Calculated properties

compound, symmetry, case, theory, remark, result, experimental value
Cd2SnO4, Fd-3m, -, LAK, -, calculated widest gap in the density of states around EF 1.018 eV; calculated E_LUMO − E_HOMO 1.018 eV, -
rutile-type SiO₂, -, "neutral missing Si atom (VSi), supercell size: 24 atoms", HSE06, -, calculated widest gap in the density of states around EF 6.228 eV; calculated E_LUMO − E_HOMO 0.104 eV; total magnetization of the cell 4 Bohr magnetons; highest spin magnetic moment among all atomic sites 0.549 Bohr magnetons, "undoped SiO2 (P42/mnm): optical gap 8.75 eV (single crystal, 290 K, optical absorption threshold)"
Ag2GaAlS4, I-4, -, HSE06@PBE, -, calculated widest gap in the density of states around EF 2.627 eV; calculated E_LUMO − E_HOMO 2.627 eV, -
monoclinic Al3 Ga2 In3 N8, Pm, "C replacing N (CN) (site 5 of 8), with 6.25% carbon", r2SCAN+D4, -, calculated widest gap in the density of states around EF 0.723 eV; calculated E_LUMO − E_HOMO 0.397 eV, -
rhombohedral Cd1 Mg1 S2, R3m, "As replacing S (AsS) (next to 1 Cd and 3 Mg), 1 in every 14 substituted", HSE06@PBE, -, calculated widest gap in the density of states around EF 1.433 eV; calculated E_LUMO − E_HOMO 0.911 eV; total magnetization of the cell 1 Bohr magnetons; highest spin magnetic moment among all atomic sites 0.212 Bohr magnetons, -
orthorhombic Nb2 O5, Pbam, "W replacing Nb (WNb), 1 in every 8 substituted", TPSS, -, calculated widest gap in the density of states around EF 2.602 eV; calculated E_LUMO − E_HOMO 0.000 eV, undoped Nb2 O5 (amorphous): band gap 3.4 eV
tetragonal Ge2 N4 Si1, I4̄2d, "Ga replacing Ge (GaGe), 1 in every 8 substituted", PBEsol, -, calculated widest gap in the density of states around EF 2.434 eV; calculated E_LUMO − E_HOMO 0.000 eV, -
chalcopyrite MgSiAs₂, -, -, LDA, -, calculated widest gap in the density of states around EF 1.179 eV; calculated E_LUMO − E_HOMO 1.179 eV, band gap 1.83 eV
tetragonal O8 Si2 Ta1 Y1, I4̄m2, "neutral missing O atom (VO) (site 1 of 2), supercell size: 36 atoms", PBEsol, -, calculated widest gap in the density of states around EF 1.843 eV; calculated E_LUMO − E_HOMO 1.843 eV, -
monoclinic Ge1 N4 Si2, Cc, "neutral missing Si atom (VSi) (site 1 of 2), supercell size: 28 atoms", PBE+D3, -, calculated widest gap in the density of states around EF 2.006 eV; calculated E_LUMO − E_HOMO 0.059 eV, -
spinel Si₃N₄, -, "B replacing Si (BSi) (4-fold site), 1 in every 12 substituted", LDA, -, calculated widest gap in the density of states around EF 3.313 eV; calculated E_LUMO − E_HOMO 0.000 eV, "undoped Si3N4 (c (cubic), Fd-3m): band gap 4.8 eV"
monoclinic Al2 Ga2 In1 N5, Cm, "neutral missing N atom (VN) (next to 4 Al), supercell size: 30 atoms", r2SCAN, -, calculated widest gap in the density of states around EF 1.591 eV; calculated E_LUMO − E_HOMO 0.000 eV, -
CdSnF6, R-3, "neutral Cd-on-Sn antisite, under +1.2% of biaxial strain in the (0001) plane, 32-atom cell", r2SCAN, -, calculated widest gap in the density of states around EF 3.792 eV; calculated E_LUMO − E_HOMO 0.298 eV, -
trigonal Mg1 Se2 Zn1, P3m1, "Br replacing Se (BrSe) (next to 1 Mg and 3 Zn), -0.8% biaxial strain in the (0001) plane, 1/18 doping", HSE06, -, calculated widest gap in the density of states around EF 2.458 eV; calculated E_LUMO − E_HOMO 0.000 eV; highest spin magnetic moment among all atomic sites 0.038 Bohr magnetons, -
hexagonal H3 O3 Y1, P6₃, -, PBE0@PBE, -, calculated widest gap in the density of states around EF 6.734 eV; calculated E_LUMO − E_HOMO 6.734 eV, -
Y2Sc2In3N7, Imm2, -, PBEsol, -, calculated widest gap in the density of states around EF 1.169 eV; calculated E_LUMO − E_HOMO 1.169 eV, -
KYS2, R-3m, -, PBE0, -, calculated widest gap in the density of states around EF 4.064 eV; calculated E_LUMO − E_HOMO 4.064 eV, "KYS2 (R-3m): band gap 4.01 eV (doped, band edge in photoluminescence excitation)"
Cu2WP2Cl2, -, "neutral Cl vacancy in a sheet, 28-atom cell", PBEsol0, doubtful, calculated widest gap in the density of states around EF 1.502 eV, -
trigonal As2 B3 Sb1, P3m1, -, r2SCAN+rVV10, -, calculated widest gap in the density of states around EF 0.816 eV; calculated E_LUMO − E_HOMO 0.816 eV, -
CuPt-ordered Ga₂PAs, -, "neutral missing P atom (VP), supercell size: 28 atoms", PBE, -, calculated widest gap in the density of states around EF 0.289 eV; calculated E_LUMO − E_HOMO 0.000 eV, "undoped Ga2PAs (alloy, F-43m): band gap 2.0 eV (300 K)"
moissanite-6H (SiC), -, "neutral C antisite on the Si site (CSi) (site 2 of 3), supercell size: 48 atoms", HSE06@PBE, -, calculated widest gap in the density of states around EF 2.788 eV; calculated E_LUMO − E_HOMO 2.788 eV, "undoped SiC (6H, P63mc): band gap 3.0 eV (indirect)"
RbNiCl3, P63/mmc, "neutral Cl vacancy, 30-atom cell", HSE03, -, calculated widest gap in the density of states around EF 1.837 eV; calculated E_LUMO − E_HOMO 1.257 eV; total magnetization of the cell 11 Bohr magnetons; highest spin magnetic moment among all atomic sites 1.645 Bohr magnetons, -
rhombohedral S5 Se3 Sn4, R3m, -, r2SCAN, -, calculated widest gap in the density of states around EF 0.964 eV; calculated E_LUMO − E_HOMO 0.964 eV, "SnS1.25Se0.75 (alloy, P-3m1): optical gap 1.71 eV (300 K, piezoreflectance)"
Zn₂SiO₄ phase II, -, -, LDA, -, calculated widest gap in the density of states around EF 3.102 eV; calculated E_LUMO − E_HOMO 3.102 eV, "Zn2SiO4 (willemite, R-3): band gap 5.4 eV"